SnInCu [F-43m] | PET-OMat-S (machine-learned potential) | bulk modulus 63 GPa
MnNa3H6 [R-3], (11-20) biaxial strain, ε = -3.6% | HSE | calculated bandgap 2.45 eV
La2NiSi [R3m] | GGA-PBEsol | near-Fermi-level density of states (DOS, window half-width ≈ 0.2 eV) 0.647 states/eV per atom | avg. Fermi velocity vF 2.975 10⁵ m/s | VRH shear modulus G 36.84 GPa | E_Hill 90.34 GPa | elastic tensor component C11 132.1 GPa | elastic tensor component C12 48.45 GPa
ordered SnSe0.6Te0.4 [C2/m] | PET-OMAD-S (machine-learned potential) | average volume per atom 28.1 Å³ per atom
AlCuSTe [I212121] | vdW-DF2 | average volume per atom 25.1 Å³ per atom
Al4Ga3InEu2Ba2 [I4mm] | LDA+U+SOC | near-Fermi-level density of states (DOS, window half-width ≈ 0.4 eV) 0.393 states/eV per atom | largest single-site spin moment (m_max) 6.720 μB | magnitude of the largest atomic orbital magnetic moment 0.028 μB
Ru2WNbTa2 [Cmmm], ε_[001] = -3%, uniaxial | PET-OMAD-S (machine-learned potential) (remark: without LO-TO splitting) | highest optical phonon frequency at Γ 233 cm-1
HgCu2GeSe2Te2 [Fmm2], (010) biaxial strain, ε = -1.6% | GGA-PBEsol | near-Fermi-level density of states (DOS, window half-width ≈ 0.2 eV) 0.077 states/eV per atom | strain energy 4.062 meV/atom | direction-averaged in-plane stress σip (positive for tension) -1.638 GPa
TlInTi2O7 [C2] | r²SCAN | heat of formation -2.37 eV/atom
Sr3CaO8 [P2] | SevenNet-0 (machine-learned potential) | heat of formation -1.93 eV/atom
Al6GaP4As3 [R3m], (11-20) biaxial strain, ε = +1% | GFN1-xTB (tight binding) | average volume per atom 21.9 Å³ per atom
IrPt3Mo4 [Cmm2] | rev-vdW-DF2 | near-Fermi-level density of states (DOS, window half-width ≈ 0.2 eV) 0.587 states/eV per atom
ZnCuTiMg [F-43m] | DFT-LDA | near-Fermi-level density of states (DOS, window half-width ≈ 0.2 eV) 0.512 states/eV per atom | avg. Fermi velocity vF 4.255 10⁵ m/s
Ga3In3Sb5As [P3m1] | GGA-PBEsol (remark: doubtful) | κL,c(300 K) 7.173 W/m·K
AlMoGe [P3212], at the lattice parameters of MoSiGe | optB88-vdW | near-Fermi-level density of states (DOS, window half-width ≈ 0.2 eV) 0.601 states/eV per atom
BaCdAsH [P4/nmm] | r²SCAN (remark: without LO-TO splitting) | highest optical phonon frequency at Γ 801 cm-1
BC8 silicon, (111) biaxial strain, ε = -0.5% | GGA-PBEsol | average volume per atom 17.8 Å³ per atom; vs measured: unstrained Si (Ia-3): volume = 18.26 Å³/atom (diffraction)
indium tantalate [F-43m] | HSE (remark: without LO-TO splitting) | highest optical phonon frequency at Γ 1029 cm-1; vs measured: InTaO4 (P2/c): highest zone-centre phonon = 829 cm⁻¹ (powder, Raman scattering)
ordered Hg0.2Zn0.8Te [I-4m2], +1.2% [100]/[001] shear strain | DFT-LDA | strain energy 0.391 meV/atom | shearing stress 0.371 GPa
In2Ca2Se5 [P-3m1] | optPBE-vdW | average volume per atom 29.8 Å³ per atom
Li2Cs2SeTe [P4mm] | GGA-PBEsol | bulk modulus 19 GPa
CoCu2Br4 [I-42m] | HSE | heat of formation -0.78 eV/atom
ZnCuNb [P-6m2], at the lattice parameters of NbIrZn | GGA-PBEsol (remark: without LO-TO splitting) | highest optical phonon frequency at Γ 228 cm-1
Ru3Sb2 [P-3m1] | GGA-PBEsol | elastic tensor component C33 239.1 GPa | elastic tensor component C44 49.80 GPa | Hill-averaged Poisson ratio 0.357 | longitudinal sound velocity vl (polycrystalline) 5.031 km/s | isotropic aggregate VS 2.373 km/s | θD from elastic constants 306.1 K
SnHfSe2Te2 [P-3m1] | rVV10 | elastic tensor component C33 36.00 GPa | elastic tensor component C44 4.60 GPa | Hill-averaged Poisson ratio 0.326
ordered GeS0.75Te0.25 [R3m] | mBJ | calculated bandgap 0.39 eV
BaSr2CaSe4 [Cmmm] | GGA-PBEsol | calculated lowest direct band-gap energy E_dir 1.872 eV
Pd8Co [I4/mmm] | GGA-PBEsol | density 11.82 g cm⁻³ | average distance from each atom to its closest neighbor 2.679 Å | unit-cell edge length a 8.172 Å | c-axis lattice parameter 3.830 Å | ⟨d⟩ from the Pd site to its 12 NNs 2.723 Å
HfZrPtSe3STe2 [Cm] | PET-OMat-S+D3(BJ) (machine-learned potential) | heat of formation -0.87 eV/atom
Sr4As [Pm-3m] | HISS+SOC (remark: doubtful: the average over energy may be far from the value at the Fermi level itself, and can even change the other way) | near-Fermi-level density of states (DOS, window half-width ≈ 0.2 eV) 1.097 states/eV per atom
CoZr2Si2 [C2/m], ε_[010] = +0.8%, uniaxial | r2SCAN+rVV10 | average volume per atom 15.8 Å³ per atom
YLaIn4 [F-43m] | HSE | bulk modulus 62 GPa